Computed values

DFT-PBEsol run on NiGaSi2O6 (R3), R3-ordered, unlike-pair fraction 50% (remark: doubtful) finished: mean atomic volume = 9.7 Å3/atom
HSE06+D3 run on Ga5Al3Se7S (P3m1), P = 2 GPa finished: mean atomic volume = 23.1 Å3/atom
GFN1-xTB (tight binding) run on Ag7Cu (P4/mmm) finished: mean atomic volume = 18.3 Å3/atom
PET-MAD-S 1.6+D3(BJ) (machine-learned potential) run on BAl6P2As5 (Imm2) finished: mean atomic volume = 20.6 Å3/atom
DFT-PBEsol run on Al8PAs5Sb2 (R3m), (11-20) in-plane biaxial strain of -1% finished: mean atomic volume = 23.8 Å3/atom
DFT-PBEsol run on potassium gold(III) chloride (P21/c), +0.8% [010] uniaxial strain finished: mean atomic volume = 28.0 Å3/atom [experimental value: unstrained KAuCl4 (P21/c): volume = 27.61 Å³/atom (diffraction)]
DFT-r2SCAN run on SnSiN2 (Ima2), at 5 GPa finished: mean atomic volume = 12.2 Å3/atom
r²SCAN+rVV10 run on PbSnO2Br2 (P4mm) finished: mean atomic volume = 20.4 Å3/atom